1. BaCu2O2 (I41/amd): SevenNet-l3i5 (machine-learned potential) average volume per atom 17.0 Å³ per atom [expt.: volume 16.48 Å³/atom (diffraction)]
2. AgIn4Ni (P4/mmm): PBEsol+DMFT max. long-lived d moment (PM state) 0.055 Bohr magnetons, maximum instantaneous local moment of a d shell 0.928 Bohr magnetons, quasiparticle mass enhancement 1.104
3. CoGe2Ni2Pd (P-6m2): r²SCAN formation enthalpy -0.08 eV per atom
4. GaSSeTl (P3m1): LMBJ calculated energy band gap 1.02 eV